Formula, Symmetry, System, Functional, Result, experiment
layered LiCoO2, R-3m, -, MACE-MPA-0 (machine-learned potential), V/N 8.5 Å^3/atom, volume = 8.06 Å³/atom (diffraction)
TiVGe2Si2, F222, +0.8% axial strain in the [100] direction, DFT (PBE), computed band-gap energy 0.00 eV, -
Pt3Au, Pm-3m, on the lattice of Fe3Au, AM05, bulk modulus B_0 673 GPa, -
La2LuAlO6, P4/mmm, -, HSE06@PBE, computed smallest valence-to-conduction band gap at the same k-point 4.078 eV, -
ordered Hf0.5Ti0.5CuGe, Cmmm, -, PBE+SOC, D(E) averaged from about 0.4 eV below to about 0.4 eV above E_F 0.372 states/eV per atom, -
Se, P3121, ε_biax = -3% in the (0001) plane, DFT-LDA, V/N 21.9 Å^3/atom, unstrained Se (P3121): volume = 27.26 Å³/atom (diffraction)
Ga5AlSb6, P3m1, -, DFT (PBEsol), ΔE_f -0.10 eV atom⁻¹, -
AuSbPF, P3m1, -, optB88-vdW, D(E) averaged from about 0.2 eV below to about 0.2 eV above E_F 0.540 states/eV per atom; ⟨v_F⟩ 4.964 10⁵ m/s, -
ordered MoS0.75Te1.25, Cm, -2.4% axial strain in the [010] direction, optB88-vdW, directionally averaged hole effective mass (harmonic mean) 1.452 m₀, -
PtPdSi2, Pmc21, -, revPBE, computed band-gap energy 0.00 eV, -
Ta3SbO10, Pm, -, DFT (PBE), ΔE_f -2.44 eV atom⁻¹, -
Cs2PbSnCl6, P4/m, at 4 GPa, MACE-MPA-0 (machine-learned potential), V/N 31.2 Å^3/atom, -